Computed values

Fe4Ta4Si7 in I4/mmm by PBE → cell volume per atom 13.1 Å^3/atom
La2PdCoSi4 in Amm2, P = 4 GPa by PBEsol → cell volume per atom 17.7 Å^3/atom
wurtzite GaAs by GFN1-xTB (tight binding) → cell volume per atom 24.1 Å^3/atom; vs observed: GaAs (F-43m): volume = 22.59 Å³/atom (diffraction)
NbAs in I41md, (110) biaxial strain, ε = +2% by SCAN → cell volume per atom 18.0 Å^3/atom; vs observed: unstrained NbAs (I41md): volume = 17.39 Å³/atom (diffraction)
AuAg9InSn in P4mm by r2SCAN → cell volume per atom 18.2 Å^3/atom
ScTaGa2As2 in F222, (100) biaxial strain, ε = +1.5% by PBEsol → cell volume per atom 17.0 Å^3/atom
L12 TiPt3 in Pm-3m by PBE → cell volume per atom 15.4 Å^3/atom; vs observed: volume = 14.80 Å³/atom (diffraction)
Eu4HgSnS6 in P-3m1 by PBE → cell volume per atom 25.3 Å^3/atom